DFT results

In experiments on LaScO3 (Pnma), the volume is 13.31 Å³/atom (diffraction). According to SevenNet-l3i5 (machine-learned potential), LaScO3 (P3m1) has a volume of 14 Å³ per atom.
At the DFT-PBE level, Sr2MnFeO6 (P4/mmm) (remark: doubtful: it includes the strain energy of another functional's geometry) shows an energy of formation of -2.3 eV per atom.
At the DFT-PBE level, InAl2N3 (P3m1) shows a lattice constant a of 3.254 Å, a lattice constant c of 8.083 Å, a density of 4.721 g/cm³, a mean distance to the nearest neighbour of 1.935 Å, a shortest distance from Al to its first shell of neighbours of 1.870 Å and a longest distance from Al to its first shell of neighbours of 1.973 Å.
According to PBE+D3(BJ), SnZrGe2S8 (Pmm2) has an energy of formation of -0.6 eV per atom.
At the WC level, Y2InGaO6 (R3) (at 16 GPa) (remark: doubtful) shows a hole mass (harmonic mean over directions) of 2.286 m_e.
At the SevenNet-0 (machine-learned potential) level, MgZn2O3 (P3m1) shows a volume of 12 Å³ per atom.
At the DFT-PBE level, Cs2CuInBr6 (I4/mmm) (+1.5% biaxial strain in the (110) plane) shows a lattice constant a of 8.118 Å, a lattice constant c of 10.81 Å, a density of 4.305 g/cm³, a mean distance to the nearest neighbour of 2.827 Å, a shortest distance from Cu to its first shell of neighbours of 2.359 Å and a longest distance from Cu to its first shell of neighbours of 2.359 Å.
At the DFT-PBEsol level, an ultrathin sheet of PtPdS4 (-1.5% biaxial strain in its plane) shows an ionization potential of 6.3 eV.
According to AM05, PtNiSi (F-43m) has a density of states within about 0.2 eV of the Fermi level of 0.601 states/eV per atom and a mean Fermi velocity of 6.709 10⁵ m/s.
According to DFT-PBEsol, Cd2SSe (Pmc21) has a volume of 26 Å³ per atom.
At the DFT-PBEsol level, BAlSb2 (P3m1) shows a density of 5.033 g/cm³, a mean distance to the nearest neighbour of 2.403 Å, a lattice constant a of 4.000 Å, a lattice constant c of 20.09 Å and a mean distance from the B site to its 4 nearest neighbours of 2.373 Å.
According to PBE+D3(BJ), NbWS4 (Cm) has a shortest distance from S to its first shell of neighbours of 2.407 Å and a longest distance from S to its first shell of neighbours of 2.464 Å.
At the SCAN level, In2AlGaO6 (R3) (remark: doubtful: it includes the strain energy of another functional's geometry) shows an energy of formation of -2.2 eV per atom.
According to DFT-PBE, Li2BiSbO6 (P4/m) (at 12 GPa) has a change in volume of -8.045 %.
At the DFT-PBEsol level, Ge3SiO8 (P2) (-0.75% biaxial strain in the (100) plane) shows a lattice constant a of 4.292 Å, a lattice constant b of 5.234 Å, a lattice constant c of 4.682 Å, a density of 5.905 g/cm³, a mean distance to the nearest neighbour of 1.820 Å and a shortest distance from Si to its first shell of neighbours of 1.775 Å.
In experiments on BeCl2 (Ibam), a = 5.285, b = 9.807, c = 5.227 Å (diffraction, on the paper's own axes) and the density is 1.899 g/cm³ (orthorhombic, 298 K). According to r2SCAN+D3(BJ), SiS2-type BeCl2 has a lattice constant a of 5.178 Å, a lattice constant b of 9.737 Å, a lattice constant c of 5.203 Å, a density of 2.023 g/cm³, a mean distance to the nearest neighbour of 2.025 Å and a shortest distance from Cl to its first shell of neighbours of 2.025 Å.
At the DFT-r2SCAN level, TiNb5CN5 (P3m1) (at 8 GPa) shows a density of states within about 0.4 eV of the Fermi level of 0.410 states/eV per atom.
According to PBE0@PBE, PbGa2O4 (Cc) has a calculated smallest direct gap of 5.637 eV.
According to DFT-r2SCAN, LuSiGeNbO8 (I-4m2) has a volume of 11 Å³ per atom.
According to DFT-PBEsol, monoclinic Ba2BiTaO6 (-0.5% biaxial strain in the (001) plane) has a lattice constant a of 10.35 Å, a lattice constant b of 5.979 Å, a lattice constant c of 6.097 Å, a density of 8.169 g/cm³, a mean distance to the nearest neighbour of 2.159 Å and a shortest distance from Bi to its first shell of neighbours of 2.336 Å.
At the GLLB-SC level, MgCd5S6 (P31m) shows a hole mass (harmonic mean over directions) of 0.511 m_e.
Experimentally, unstrained Sc3CoC4 (Immm) has a volume of 11.11 Å³/atom (293 K, diffraction). At the PET-MAD-S 1.6 (machine-learned potential) level, Sc3CoC4 (Immm) (-1% biaxial strain in the (001) plane) shows a volume of 11 Å³ per atom.
At the DFT-PBE level, SrCeCuO4 (I4mm) shows an energy of formation of -2.3 eV per atom.
At the AM05 level, Pt2Co2SiSn3 (Pm) (remark: doubtful: it includes the strain energy of another functional's geometry) shows an energy of formation of -0.4 eV per atom.